DFT results

PET-OMat-S (machine-learned potential) run on MnSiO3 (R-3) finished: atomic volume = 9.9 A^3/atom [observed: MnSiO3 (P-1): volume 11.60 Å³/atom (diffraction)]
PET-OMAD-S (machine-learned potential) run on InGaAl2P4 (P-42m), +2.4% uniaxial strain along [001] finished: atomic volume = 21.7 A^3/atom
r2SCAN run on In2BiP (P-4m2) finished: atomic volume = 31.6 A^3/atom
SG4 run on Co2CaSi2 (I4/mmm) finished: atomic volume = 14.5 A^3/atom